DFT results

r²SCAN gives rhombohedral ordered InP₀.₇₅As₀.₂₅ (R3m) a harmonic mean of the directional hole effective masses of 0.136 m_e.

r²SCAN gives L12 Pd₃Fe (ε = -2.4% along [110], all other strain components zero) a magnetization M of 1.11 μB/atom. In the lab, unstrained Pd3Fe (Pm-3m) shows a saturation moment per atom of 1.09 μB (experimental moment per formula unit).

rev-vdW-DF2 gives Mo3VS8 (P-6m2) (+0.75% biaxial strain in the (0001) plane) an average DOS within approximately ±0.4 eV of the Fermi level of 0.173 states/eV per atom, a spin polarisation in the vicinity of the Fermi level of -17.42 %, a maximum local spin moment of 0.668 μ_B, an E(ε) − E(0) of 1.487 meV atom⁻¹ and a mean in-plane stress (negative in compression) of 1.912 GPa.

TPSS predicts that monoclinic W₂MoBaSe₃ (P2₁/m) has a calculated electronic band gap of 0.00 eV.

LDA gives monoclinic SnTeS₄ (P2/m) (+1.5% shear, axes [100] and [010]) (remark: doubtful) a harmonic mean of the directional hole effective masses of 0.628 m_e.

GGA-PBEsol predicts that BiMoN3 (Ama2) (-1% uniaxial strain along [100]) has a harmonic mean of the directional hole effective masses of 0.434 m_e, an E(ε) − E(0) of 0.995 meV atom⁻¹ and a uniaxial stress (tension positive) of -2.026 GPa.

WC gives Ru2PtNiAl4 (P4mm) a ΔEf of -0.76 eV atom⁻¹.

HSE predicts that orthorhombic ZnNa₂Br₄ (Cmmm) (+2% equibiaxial strain in (001)) has a longest Br bond length in the first coordination shell of 3.014 angstrom and an out-of-plane strain ε⊥ for the (001) orientation of -1.004 %.

GGA-PBEsol gives tetragonal Cu₃Ti₂ (P4/nmm) (+1.12% shear, axes [100] and [001]) an average DOS within approximately ±0.2 eV of the Fermi level of 0.484 states/eV per atom, a spin polarisation in the vicinity of the Fermi level of -4.46 %, a maximum local spin moment of 0.239 μ_B, an E(ε) − E(0) of 0.465 meV atom⁻¹ and a τ of 0.996 GPa.

LDA predicts that orthorhombic ordered Hg₀.₇₅Mg₀.₂₅S (Amm2) has a mean atomic volume of 24.0 Å^3/atom.

PET-OMat-S (machine-learned potential) gives anti-CdCl2-type cesium oxide (under biaxial strain of +3% in the (0001) plane, other dimensions fixed) an E(ε) − E(0) of 4.841 meV atom⁻¹ and a mean in-plane stress (negative in compression) of 0.692 GPa.

r²SCAN predicts that hexagonal Ta₂Ca₃O₃Se₄ (P6₃) (remark: doubtful: the average over energy may be far from the value at the Fermi level itself, and can even change the other way) has an average DOS within approximately ±0.4 eV of the Fermi level of 0.261 states/eV per atom.